{"formula": "Mg2LaTaO6 (magnesium lanthanum tantalum oxide)", "sg": "R-3, #148", "xc": "MACE-MPA-0+D3(BJ) (machine-learned potential)", "average volume per atom [Å^3/atom]": 12.9}
{"formula": "γ-copper monobromide", "experiment": "volume = 23.09 Å³/atom (diffraction)", "xc": "GFN1-xTB (tight binding)", "average volume per atom [Å^3/atom]": 24.5}
{"formula": "InGaSeTe", "sg": "Cm, #8", "xc": "PET-MAD-S 1.6+D3(BJ) (machine-learned potential)", "average volume per atom [Å^3/atom]": 30.5}
{"formula": "CsRbNi2Cl6", "sg": "P-6m2", "xc": "PBE", "average volume per atom [Å^3/atom]": 27.3}
{"formula": "fcc copper", "experiment": "volume = 11.60 Å³/atom (diffraction)", "xc": "RPBE", "average volume per atom [Å^3/atom]": 12.5}
{"formula": "In5GaAs2P4", "sg": "P1, #1", "xc": "r2SCAN+rVV10", "average volume per atom [Å^3/atom]": 25.3}
{"formula": "Ba2TiNbO6 (barium titanium niobium oxide)", "sg": "Fm-3m, #225", "xc": "PBEsol", "average volume per atom [Å^3/atom]": 13.1}
{"formula": "SnSi2O6", "sg": "C2", "xc": "PBEsol", "average volume per atom [Å^3/atom]": 14.2}
{"formula": "ordered Hf0.8Zr0.2N", "sg": "Immm, #71", "xc": "PBEsol", "average volume per atom [Å^3/atom]": 11.5}
{"formula": "HfNbCN", "sg": "P-6m2, #187", "xc": "PBEsol", "average volume per atom [Å^3/atom]": 13.2}
{"formula": "GaAl5PAs5", "sg": "Pm, #6", "xc": "PET-OMat-S (machine-learned potential)", "average volume per atom [Å^3/atom]": 23.1}
{"formula": "MgInGaO4", "sg": "Imma", "xc": "PBE", "average volume per atom [Å^3/atom]": 12.0}
{"formula": "WS3", "sg": "P4/ncc", "xc": "rev-vdW-DF2", "average volume per atom [Å^3/atom]": 24.2}
{"formula": "ordered Al0.75Ga0.25As", "sg": "Pm-3m, #221", "xc": "PBE", "average volume per atom [Å^3/atom]": 18.9}
{"formula": "W2Mo intermetallic", "sg": "Fmmm, #69", "xc": "PBE", "average volume per atom [Å^3/atom]": 16.0}
{"formula": "NbTiN2 (niobium titanium nitride)", "sg": "P-3m1, #164", "xc": "PET-OMat-S (machine-learned potential)", "average volume per atom [Å^3/atom]": 10.5}
{"formula": "KF", "sg": "Fm-3m", "experiment": "volume = 19.11 Å³/atom (diffraction)", "xc": "r2SCAN", "average volume per atom [Å^3/atom]": 18.8}
{"formula": "BaS2 (barium disulfide)", "sg": "C2/c, #15", "experiment": "volume = 29.04 Å³/atom (diffraction)", "xc": "PBE", "average volume per atom [Å^3/atom]": 30.2}
{"formula": "TaNbAsP", "sg": "Imm2, #44", "xc": "r2SCAN", "average volume per atom [Å^3/atom]": 16.7}
{"formula": "hcp gold", "experiment": "volume = 17.77 Å³/atom (diffraction)", "xc": "PET-OMat-S (machine-learned potential)", "average volume per atom [Å^3/atom]": 18.0}
{"formula": "CdHgTeSe", "sg": "R3m, #160", "xc": "Stillinger-Weber (force field)", "average volume per atom [Å^3/atom]": 30.9}
{"formula": "ordered Sn0.5Si0.5O2", "sg": "Cmmm, #65", "xc": "r2SCAN", "average volume per atom [Å^3/atom]": 9.9}
{"formula": "tetradymite-type Sb2SeTe2", "experiment": "volume = 30.32 Å³/atom (302 K, diffraction)", "xc": "PET-MAD-S 1.6+D3(BJ) (machine-learned potential)", "average volume per atom [Å^3/atom]": 31.1}
{"formula": "Nb2WCN2", "sg": "Amm2, #38", "xc": "PBEsol", "average volume per atom [Å^3/atom]": 10.6}
{"formula": "ordered GeTe0.25S0.75", "sg": "Pm-3m, #221", "xc": "MS2", "average volume per atom [Å^3/atom]": 21.4}
{"formula": "BaSrZr2O6", "sg": "Cmcm", "xc": "MACE-MPA-0+D3(BJ) (machine-learned potential)", "average volume per atom [Å^3/atom]": 14.7}
{"formula": "Au9HgSn2 intermetallic", "sg": "C2, #5", "xc": "PBE", "average volume per atom [Å^3/atom]": 19.3}
{"formula": "ordered Zr0.5Ti0.5O2", "sg": "Pmn21, #31", "xc": "rigid-ion Morse (force field)", "average volume per atom [Å^3/atom]": 19.3}
{"formula": "In2AlP3 (indium aluminum phosphide)", "sg": "Imm2, #44", "xc": "PBEsol", "average volume per atom [Å^3/atom]": 23.6}
{"formula": "MgZnSnSiN4", "sg": "I-4, #82", "xc": "PET-MAD-S 1.6 (machine-learned potential)", "average volume per atom [Å^3/atom]": 12.0}
{"formula": "PtAu", "sg": "P4/mmm", "xc": "r2SCAN", "average volume per atom [Å^3/atom]": 16.3}
{"formula": "TiCo", "sg": "P4/mmm", "xc": "PBEsol", "average volume per atom [Å^3/atom]": 12.6}